DFT results

Calculations on potassium thioarsenate (I-43m) with PBEsol yield an electron effective mass of 0.72 m_e.
Calculations on Ni4In (Imma) with LDA yield a magnetic moment of 0.1 μB/atom.
Calculations on Pd2Pt2Si (Cmmm) with MVS yield a density of states within about 0.2 eV of the Fermi level of 0.470 states/eV per atom.
Calculations on PbZrO3 (Amm2) (+1.5% shear strain between [100] and [010]) with r2SCAN yield an electron effective mass of 0.36 m_e.
With PBEsol, we obtain for CaN6 (Fddd) (-2.4% biaxial strain in the (100) plane) an electron effective mass of 0.80 m_e.
With r2SCAN, we obtain for RhAu5 (C2/m) a formation energy of 0.1 eV/atom.
Calculations on ZrTaSnSe6 (Cm) with rVV10 yield a formation energy of -0.8 eV/atom.
Calculations on CaTa7O9 (P4/mmm) with MACE-MPA-0 (machine-learned potential) yield a volume of 13 Å³/atom.
With r2SCAN, we obtain for CsCoS2 (Immm) (-2.25% biaxial strain in the (100) plane) a volume of 28 Å³/atom.
With r2SCAN, we obtain for ZrMoW (Imma) a volume of 18 Å³/atom.
Measurements on Cs2TeCl6 (Fm-3m) find a volume of 31.69 Å³/atom (diffraction). Calculations on vacancy-ordered double perovskite Cs2TeCl6 (Fm-3m) with CHGNet 0.3.0 (machine-learned potential) yield a volume of 36 Å³/atom.
Calculations on Sn2VSe5S (Cm) with LDA yield a density of states within about 0.2 eV of the Fermi level of 0.529 states/eV per atom, a spin polarisation near the Fermi level of 55.68 % and a largest spin moment on one atom of 0.919 μB.
Calculations on Ni2N (Pbcn) with HSE06 yield a formation energy of 0.3 eV/atom.
With HSE06, we obtain for BaHOBr (P6_3mc) (on the lattice of SrHOBr) a calculated smallest direct gap of 6.319 eV.
With SCAN, we obtain for calcium orthogermanate (Ama2) (on the lattice of Sr2GeO4) (remark: doubtful) a hole mass (harmonic mean over directions) of 1.215 m_e.
Calculations on HfGaS2 (R-3m) with optB88-vdW yield a density of states within about 0.2 eV of the Fermi level of 0.475 states/eV per atom, a mean Fermi velocity of 5.283 10⁵ m/s, an elastic constant C11 of 96.78 GPa, an elastic constant C12 of 27.17 GPa, an elastic constant C13 of 7.28 GPa and an elastic constant C33 of 78.84 GPa.
Calculations on MoNbSeTe3 (P3m1) with rVV10 yield a formation energy of -0.4 eV/atom.
With LDA, we obtain for TlSbF4 (C2) a calculated smallest direct gap of 3.935 eV.
With LDA, we obtain for Sc2GeO4 (R-3m) (at 3 GPa) a calculated band gap of 2.1 eV.
Calculations on Ti7Fe4Co2 (C2/m) (at 6 GPa) with PBEsol yield a lattice constant a of 8.418 Å, a lattice constant b of 4.763 Å, a lattice constant c of 8.681 Å, a density of 6.829 g/cm³, a mean distance to the nearest neighbour of 2.431 Å and a shortest distance from Fe to its first shell of neighbours of 2.327 Å.
With PET-OMat-S (machine-learned potential), we obtain for Cr4Cu2CN (Pmm2) (+1.5% uniaxial strain along [001]) a volume of 11 Å³/atom.
With LAK, we obtain for YSc2In2N5 (R3m) a volume of 13 Å³/atom.
With r2SCAN, we obtain for Ti6RuRh (I4/mmm) a volume of 16 Å³/atom.
Measurements on Fe2AlB2 (Cmmm) find a net moment of 0.48 μB/atom (at 2 K, by magnetometry, on a single crystal). Calculations on Fe2AlB2 (Cmmm) (spins parallel) with PBEsol+SOC yield a magnetic moment of 0.5 μB/atom.
Calculations on zirconium germanate (P4/nbm) (+2% biaxial strain in the (001) plane) with HSE06 yield a lattice constant a of 5.221 Å, a lattice constant c of 4.635 Å, a density of 5.989 g/cm³, a mean distance to the nearest neighbour of 1.857 Å, a shortest distance from Zr to its first shell of neighbours of 2.228 Å and a longest distance from Zr to its first shell of neighbours of 2.228 Å.
Calculations on ZnHfO3 (R-3) with r2SCANh yield a calculated band gap of 5.6 eV.
With evGW0@PBEsol, we obtain for Ga3Al3Sb2PAs3 (Cm) (+3% uniaxial strain along [100], other dimensions held) a calculated band gap of 1.4 eV.
With PBEsol, we obtain for scheelite-type calcium molybdate an electron effective mass of 2.67 m_e.
With r2SCAN, we obtain for Ti2Sn (P6_3/mmc) a density of states within about 0.2 eV of the Fermi level of 0.446 states/eV per atom.
Calculations on Pb2Ga2O5 (Immm) with HSE06 (remark: doubtful: it includes the strain energy of another functional's geometry) yield a formation energy of -1.3 eV/atom.
With HSE06, we obtain for ordered Ga0.8Al0.2P (I-4m2) a calculated band gap of 2.3 eV.
Calculations on BaSrCaLaTe4 (P2/m) with HISS yield a volume of 36 Å³/atom.